First-principles data

Task: estimate the r²SCAN+D3(BJ) result for the Nb(Si) defect in β-Y2Si2O7 [C2/m] (1-in-6 replacement).
Answer: substitution energy 2.75 eV

Q: What does DFT-PBEsol give for ordered InGaS1.5Se1.5 [C2]?
A: The density of states within about 0.2 eV of the Fermi level is 0.112 states/eV per atom, the shear modulus (Hill average) is 20.53 GPa, the Young's modulus (Hill average) is 56.41 GPa, the Poisson's ratio (Hill average) is 0.374, the longitudinal speed of sound in a polycrystal is 4.348 km/s and the transverse speed of sound in a polycrystal is 1.951 km/s.

Q: What does LAK give for the P(In)[0] defect (next to 2 N) in In4NPAs2 [Pmm2] (32-atom cell, chemical potentials of the pure elements) (remark: doubtful: it includes the strain energy of another functional's geometry)?
A: The defect formation energy is 1.34 eV.

Q: What does DFT (r2SCAN) give for Fe substituting for Cu in NbPd6Cu [P4/mmm] (1 in 4)?
A: The density of states within about 0.4 eV of the Fermi level is 0.636 states/eV per atom, the spin polarisation near the Fermi level is -5.14 %, the net spin moment of the cell is 4.518 μB and the largest spin moment on one atom is 3.663 μB.

Task: estimate the PET-MAD-S 1.6 (machine-learned potential) result for the Ru(Zr)[0] defect (8-fold site) in intermetallic Zr3Ru4Ga [R-3m] (32-atom cell, chemical potentials of the pure elements).
Answer: defect formation energy 3.33 eV

Q: What does hybrid DFT (HSE06) give for the (100) surface plane of intermetallic FeCo3Pd3 [Imm2] (6.6 Å slab)?
A: The work function is 4.13 eV.

Q: What does hybrid DFT (HSE06) give for the (100) surface plane of AgInS2 (silver indium sulfide) [Pmn21] (6.2 Å slab)?
A: The calculated band gap is 2.22 eV.
When bulk AgInS2 (I-42d) is measured, the band gap is 1.87 eV (300 K).

Q: What does DFT (r2SCAN) give for the (100) surface plane of intermetallic Ru2PtGa3 [Cmmm] (8.4 Å slab)?
A: The work function is 4.84 eV.

Q: What does optB88-vdW give for Pd3HfTe7Se [P3m1]?
A: The density of states within about 0.4 eV of the Fermi level is 0.446 states/eV per atom.

Q: What does SevenNet-l3i5 (machine-learned potential) give for MnBe3Se4 (manganese beryllium selenide) [P-43m] (remark: not the ground state)?
A: The transverse speed of sound in a polycrystal is 2.775 km/s and the elastic Debye temperature is 341.7 K.

Q: What does hybrid DFT (HSE06) give for a neutral Na vacancy (site 2 of 2) in Na2TlBiI6 [R3] (30-atom cell) (remark: doubtful)?
A: The net spin moment of the cell is 0.500 μB and the largest spin moment on one atom is 0.106 μB.

Task: estimate the vdW-DF2 result for a neutral O vacancy (site 3 of 3) in LiLa2MoO6 [P21/c] (40-atom cell).
Answer: calculated widest gap near the Fermi level 2.058 eV and calculated gap between filled and empty levels 0.152 eV

Task: estimate the DFT (r2SCAN) result for LaIr2Ge2 [P4/nmm].
Answer: density of states within about 0.4 eV of the Fermi level 0.489 states/eV per atom

Task: estimate the PET-OMat-S (machine-learned potential) result for MoGeSi [P4/nmm] (remark: without LO-TO splitting).
Answer: top optical phonon 457 cm⁻¹

Q: What does DFT (r2SCAN) give for a neutral V interstitial in VF3 [Pm-3m] (32-atom cell, F-rich) (remark: doubtful)?
A: The defect formation energy is 14.17 eV.

Task: estimate the DFT (r2SCAN) result for the (010) surface plane of NaPSe3 [C2/m] (7.7 Å slab).
Answer: surface energy 0.20 J/m²